How well do first-principles methods describe hexagonal Hg2NBr?

### Lattice constant c
| source | value | notes |
|---|---|---|
| HSE06 | 11.3 Å | calculated |
| r2SCAN | 11.3 Å | calculated |
| measured | 11.19 Å | diffraction |
| measured | 11.26 Å | diffraction |

### Lattice constant a
| source | value | notes |
|---|---|---|
| HSE06 | 6.672 Å | calculated |
| r2SCAN | 6.671 Å | calculated |
| measured | 6.65 Å | diffraction |